Calculated properties

MgGeO3 (space group R3) by HSE06+BSE → refractive index n at 589 nm with electron-hole interaction 1.968 [experiment: MgGeO3 (phase not stated): refractive index = 1.741 (at 589 nm, least principal value)]
ErCsS2 (space group R-3m) by HSE06 → total magnetic moment per atom 0.75 μB/atom
Bi2PbS4 (space group R-3m), (0001) in-plane biaxial strain of -2% by vdW-DF-C09 → calculated direct gap Eg,dir 0.584 eV
PbSiCl6 (space group Fm-3m) by PBEsol (remark: doubtful) → direction-averaged hole mass mh (harmonic mean) 1.478 m_0
Sn2Cu3Pd4 (space group C2/m), (100) in-plane biaxial strain of -1% by BLYP → mean density of states in a window of roughly ±0.2 eV centred on EF 0.280 states/eV per atom
manganese monotelluride (space group F-43m) by PBEsol+SOC → calculated electronic band gap 0.00 eV [experiment: MnTe (zincblende, F-43m): band gap = 3.2 eV (film, metastable, MBE-grown)]
B11 AuTi, under uniaxial strain of +0.8% in the [001] direction by PBEsol+DMFT → largest paramagnetic-state d-shell local moment at long times 0.086 μB, maximum equal-time d-shell moment 1.658 μB, quasiparticle mass renormalisation 1.149
Ti2PbBaO6 (space group Amm2) by revTPSS → volume per atom 12.7 Å³/atom
SnS3 (space group P21/m), under 1.5 GPa pressure by r2SCAN+rVV10 → unit cell dimension a 5.367 Å, length of lattice vector b 3.910 Å, c lattice constant 9.029 Å, crystallographic density Dx 3.915 g/cm³, average nearest-neighbour interatomic distance 2.245 Å, ⟨dNN⟩ (Sn site, 4-fold coordination) 2.697 Å
CuCo2VZr2 (space group P1) by r2SCAN+rVV10 → mean density of states in a window of roughly ±0.4 eV centred on EF 0.998 states/eV per atom, configurational energy (C2/m ordering taken as zero) -5.044 meV/atom
C8H7ClO2Ru (space group P-1), at 4 GPa by rVV10 (remark: doubtful: the cell isn't fully relaxed) → volume per atom 9.6 Å³/atom
ZrMgSe2 (space group P63/mmc) by SCAN → volume per atom 20.1 Å³/atom
Y2GeC (space group P63/mmc) by HSE06 → ΔHf -0.58 eV/atom
Sn2Pb3Se3Te2 (space group R-3m) by PET-MAD-S 1.6 (machine-learned potential) → bulk modulus K 44 GPa
Al2Fe3Ti (space group P4/mmm), (001) in-plane biaxial strain of -3.6% by PBEsol+SOC → calculated electronic band gap 0.00 eV
cubic perovskite strontium ferrate(IV), (001) in-plane biaxial strain of +1% by PBEsol → total magnetic moment per atom 0.69 μB/atom [experiment: unstrained SrFeO3 (Pm-3m): saturation moment per atom = 0.7 μB (in a saturating field, 4 K, pulsed-field magnetization along [111])]